First-principles data

With PBE, we obtain for InAsO4 (space group P3121) a calculated energy band gap of 2.4 eV.
Calculations on a 2D form of InTe with HSE06 yield a calculated energy band gap of 2.0 eV.
With PBE+D3, we obtain for As4P3Cl3 (space group Pc) (+0.75% equibiaxial strain in (001)) a calculated energy band gap of 0.7 eV.
Calculations on zinc-blende GaN (+0.75% equibiaxial strain in (001)) with GW (G0W0 from PBE) yield a calculated energy band gap of 2.5 eV. Experiment gives unstrained GaN (zincblende, F-43m) a band gap of 3.3 eV (0 K, direct).
With PBE, we obtain for CoAg (space group P-6m2) (FM state) a calculated energy band gap of 0.0 eV.
Calculations on SnI2 (space group R-3m) (in the unit cell of PbI2) with optB86b-vdW yield a calculated energy band gap of 1.7 eV. In the lab, unstrained SnI2 (C2/m) shows a band gap of 2.4 eV.
Calculations on Co2AgPd (space group P2/m) (FM state) with PBE yield a calculated energy band gap of 0.0 eV.
Calculations on V2ZnAl (space group P4/mmm) (on the lattice of Mn2ZnAl) with SCAN yield a calculated energy band gap of 0.0 eV.
Calculations on ordered W0.75Mo0.25Se2 (space group P-6m2) ([1-100] axis strained uniaxially by +1.5%) with rev-vdW-DF2 yield a calculated energy band gap of 0.9 eV.
With PBE0@PBE, we obtain for α-Si3N4 (space group P31c) (-1.6% biaxial strain in the (0001) plane) a calculated energy band gap of 7.1 eV. Experimentally, unstrained Si3N4 (P31c) has an optical gap of 5.6 eV (powder, diffuse reflectance edge).
Calculations on PbBi (space group P4/mmm) (-1% equibiaxial strain in (110)) with LDA yield a calculated energy band gap of 0.0 eV.
Calculations on KAlZr2O6 (space group P4/mmm) with HSE06@PBE yield a calculated energy band gap of 1.3 eV.
Calculations on HfZrS4 (space group P2/m) (+2% biaxial strain in the (100) plane, other dimensions held) with PBE0@PBE yield a calculated energy band gap of 2.5 eV.
Calculations on ZrCl4 (space group P2/c) (-2.4% equibiaxial strain in (001)) with HSE06@PBE yield a calculated energy band gap of 5.1 eV.
Calculations on Mn3SnN (space group R-3m) (+2.4% biaxial strain parallel to (0001), zero out-of-plane strain) with LDA yield a calculated energy band gap of 0.0 eV.
With LDA, we obtain for TaZrV2Si4 (space group Pmm2) a calculated energy band gap of 0.0 eV.
With HSE06@PBE, we obtain for ordered LiCl0.75Br0.25 (space group C2/m) (+3% equibiaxial strain in (001)) a calculated energy band gap of 6.6 eV.
Calculations on ordered Ga0.5Al0.5Sb (space group R3m) with GW (G0W0 from PBE) yield a calculated energy band gap of 0.6 eV.
With GW (G0W0 from PBE), we obtain for GaAl2As3 (space group P3m1) a calculated energy band gap of 1.4 eV.
Calculations on ordered LiTa0.5Nb0.5O3 (space group C2) ([001] axis strained uniaxially by +2%) with PBE0@PBE yield a calculated energy band gap of 6.6 eV.
With LDA, we obtain for CdCl2 (space group R-3m) ([1-100] axis strained uniaxially by -1.5%) a calculated energy band gap of 3.1 eV. Measurements on unstrained CdCl2 (R-3m) find a band gap of 6.4 eV (single crystal, near-normal-incidence reflectance).
Calculations on SrHfO3 (space group Imma) with AM05 yield a calculated energy band gap of 4.0 eV. Experimentally, SrHfO3 (cubic perovskite, Pm-3m) has a band gap of 6.1 eV.
Calculations on CoWP (space group Pnma) (+3% equibiaxial strain in (001)) with PBE yield a calculated energy band gap of 0.0 eV.
With PBE+D3(BJ), we obtain for VNb3S4Se4 (space group P-3m1) (+2% equibiaxial strain in (0001)) a calculated energy band gap of 0.0 eV.